Calculated properties

r²SCAN run on SnSc4O (310) in C2/c finished: surface energy = 1.32 J m-2
r2SCAN+rVV10 run on Co8Ca3NaKGe8 in I4mm finished: B0 = 47 GPa
r²SCAN run on ZnBa2S3 in Pnma finished: heat of formation = -1.96 eV/atom
PBEsol run on Nb18Mg7O36 in Pm finished: theoretical density = 5.70 g/cm3, E_hull (compound itself excluded from the hull) = 55 meV/atom, DOS at EF = 0.18 per eV per atom
r2SCAN+rVV10 run on RhMg2 in I4/mmm finished: theoretical density = 5.02 g/cm3, E_coh = 3.55 eV/atom, DOS at EF = 0.296 per eV per atom
r²SCAN run on LaYB2O6 (120) in Pmn21 finished: surface energy = 0.85 J m-2
r2SCAN+rVV10 run on HgTe in F-43m finished: elastic shear modulus = 13 GPa, Young modulus = 36 GPa [observed: shear modulus = 14.7 GPa, Young's modulus = 39.4 GPa (290 K, Hill average from single-crystal stiffnesses)]
r²SCAN run on Sc2N in P63/mmc finished: theoretical density = 3.58 g/cm3, E_hull (compound itself excluded from the hull) = 88 meV/atom, E_coh = 5.66 eV/atom, DOS at EF = 0.67 per eV per atom
r²SCAN run on Ag11V12O36 in C2 (remark: the magnetic order is undecided) finished: magnetic moment per atom = 0.02 μB per atom
DD-r2SCANH with spin-orbit coupling run on Zn6InAl8Sb9Te6 in C2 finished: computed band gap = 1.95 eV
r²SCAN run on RbY3(CN2)5 in C2/c finished: magnetic moment per atom = 0.00 μB per atom
r²SCAN run on TiZr2O3 in P-62m finished: heat of formation = -2.85 eV/atom
HSE06 run on SrLiSb in Pnma finished: computed band gap = 1.21 eV
r²SCAN run on V4RbO10 in Cmcm finished: theoretical density = 3.63 g/cm3, E_hull (compound itself excluded from the hull) = 1 meV/atom, E_coh = 5.74 eV/atom, DOS at EF = 0.15 per eV per atom
RPBE run on AgCa3Si3 (001) in Imm2 finished: E_ads(N) from RPBE = -0.51 eV
r²SCAN run on Sn12Fe12Mg in P6/mmm (remark: the magnetic order is undecided) finished: magnetic moment per atom = 1.19 μB per atom